| formula | symmetry | functional | lattice parameter a [Å] | unit-cell edge length b [Å] | c lattice constant [Å] | lab value |
|---|---|---|---|---|---|---|
| IrSe$_{2}$ | No. 62 | rev-vdW-DF2 | 21.131 | 3.782 | 5.988 | a = 20.94, b = 3.74, c = 5.93 Å (diffraction, on the paper's own axes) |